With HSE06, we obtain for Cs₂RbLuF₆ (R-3) a calculated Eg (direct) of 8.19 eV and a density ρ of 4.73 g/cm^3.

Calculations on CaC2-II (C2/c) with HSE06 yield a calculated bandgap of 3.28 eV.

Calculations on LiP (Pna2₁) with HSE06 yield a calculated Eg (direct) of 1.86 eV.

With r2SCAN, we obtain for CsTl₂Br₂Cl (I4/mmm) a net magnetization of 0.00 μB/atom.

Calculations on antiperovskite Fe₃ZnC with PBE yield a calculated bandgap of 0.00 eV.

With r²SCAN+rVV10, we obtain for HgCl (I4/mmm) an E_f of -0.74 eV per atom. In experiments on HgCl (I4/mmm), the formation enthalpy is -265.22 kJ/mol for Hg2Cl2 (298 K).

Calculations on MnPO₄ (C222₁) with r²SCAN+rVV10 yield a B0 of 34 GPa.

With r²SCAN+rVV10, we obtain for Ni5Be3BiTe (P4/nmm) a net magnetization of 0.00 μB/atom.

With r2SCAN, we obtain for NaInSnS4 (Pmma) a net magnetization of 0.00 μB/atom.

Calculations on Cr₂F₅ (Cmmm) with r²SCAN+U yield an average volume per atom of 35.3 Å3/atom. Experimentally, Cr2F5 (C2/c) has a volume of 12.87 Å³/atom (diffraction).

Calculations on GaPO4 (I-4) with r2SCAN yield a net magnetization of 0.00 μB/atom.

With r²SCAN+rVV10, we obtain for KFeCl₃ (Pnma) a largest atom-resolved magnetic moment of 3.49 Bohr magnetons, a Js of 0.00 T and an energy change from FM to the most stable non-FM ordering of -1 meV per magnetic atom. Experiment gives KFeCl3 (Pnma) an ordered moment of 4.1 μB (for Fe, 4.2 K, neutron powder diffraction).

With r2SCAN, we obtain for LiScSiO₄ (Cmcm) an E_f of -3.19 eV per atom.

Calculations on Pb₂CrO₅ (C2/m) with PBE yield a net magnetization of 0.00 μB/atom.

Calculations on K₂TlVO₄ (I-42m) with r²SCAN+rVV10 yield a calculated bandgap of 3.01 eV.

Calculations on Ir₂Se₂BrCl (P2/m) (start: r²SCAN) with GW (G0W0@r²SCAN) yield a calculated bandgap of 1.92 eV.

With r²SCAN+U, we obtain for NaNi₂TeO₆ (C2) an E_f of -1.31 eV per atom.

With r2SCAN, we obtain for Mn₂SbAs (P-3m1) a largest atom-resolved magnetic moment of 3.88 Bohr magnetons, a Js of 1.11 T, a modulus of the electron spin polarization P(EF) of 9 % and an energy change from FM to the most stable non-FM ordering of 28 meV per magnetic atom.

Calculations on Co₃TeO₆ (C2/c) with r²SCAN+U yield a density ρ of 5.88 g/cm^3 and a decomposition energy (negative if stable) of -16 meV atom⁻¹.

Calculations on LiTiSbO₅ (P-1) with r2SCAN yield a density ρ of 4.48 g/cm^3, a decomposition energy (negative if stable) of 109 meV atom⁻¹ and a cohesive energy of 5.17 eV per atom.

Calculations on HfRe₆B₃ (P6₃mc) with r2SCAN yield a density ρ of 17.78 g/cm^3, a decomposition energy (negative if stable) of 91 meV atom⁻¹, a cohesive energy of 7.35 eV per atom and a density of states at the Fermi energy of 0.47 per eV per atom.

Calculations on CrMn (P4/mmm) with r2SCAN yield a density ρ of 6.30 g/cm^3, a decomposition energy (negative if stable) of 12 meV atom⁻¹, a cohesive energy of 3.35 eV per atom and a density of states at the Fermi energy of 0.41 per eV per atom.

With r²SCAN+U, we obtain for CdFeF₄ (C2/c) a calculated Eg (direct) of 1.73 eV.

Calculations on LiAl₂Te₃I (Cm) with HSEsol yield an E_f of -0.76 eV per atom.